{"compound": "Cu2GaInO4", "space_group": "P-3m1", "method": "GGA-PBEsol", "remark": "doubtful", "static k value": 10.1}
{"compound": "rhombohedral NbTaC₂", "space_group": "R3̄m", "system": "+3% equibiaxial strain in (0001)", "method": "PW91", "density of states N(E) averaged over approximately E_F ± 0.2 eV [states/eV per atom]": 0.367, "average Fermi velocity [10⁵ m/s]": 6.888, "strain energy [meV/atom]": 36.09, "mean in-plane normal stress in the tension-positive convention [GPa]": 16.25}
{"compound": "cubic Fe₂Ta", "space_group": "Fd3̄m", "method": "GGA-PBE", "remark": "doubtful: it includes the strain energy of another functional's geometry", "E_form [eV per atom]": -0.19, "expt.": "Fe2Ta (P63/mmc): formation enthalpy = -57.8 kJ/mol, or -0.2 eV/atom"}
{"compound": "6H-SiC", "method": "r2SCAN meta-GGA", "softest optical mode frequency at q = 0 (negative if unstable) [cm^-1]": 147.4, "one-third of the trace of the high-frequency dielectric tensor": 6.608, "isotropically averaged refractive index n(λ → ∞)": 2.571, "linear birefringence (e-ray index minus o-ray index)": 0.039, "expt.": "electronic permittivity = 6.52 (6H), refractive index = 2.67 (α, 6H), size of the birefringence = 0.043 (6-layer polytype, at 589 nm, Thibault's sodium-light value)"}
{"compound": "MoTaS₄", "system": "2D form, +3% equibiaxial in-plane strain", "method": "r2SCAN meta-GGA", "density of states N(E) averaged over approximately E_F ± 0.2 eV [states/eV per atom]": 0.353}
{"compound": "cubic Ta₄Li₅O₈", "space_group": "F4̄3m", "method": "GGA-PBE", "remark": "doubtful: the cells may differ in a second way, such as a distortion that only some of them made, so their differences needn't come from the stated change", "average nearest-neighbor distance [Å]": 1.972, "a-axis lattice constant [Å]": 8.658, "average nearest-neighbor distance at the 6-coordinate Ta site [Å]": 2.202}
{"compound": "orthorhombic AlCuNb₂", "space_group": "Pmmm", "system": "-1% equibiaxial strain in (001)", "method": "PET-MAD-S 1.6 (machine-learned potential)", "remark": "without LO-TO splitting", "maximum zone-center phonon frequency (no LO-TO splitting) [cm^-1]": 350}
{"compound": "orthorhombic CuCaOTe", "space_group": "Cmcm", "method": "GGA-PBE", "average volume per atom [Å³/atom]": 18.7}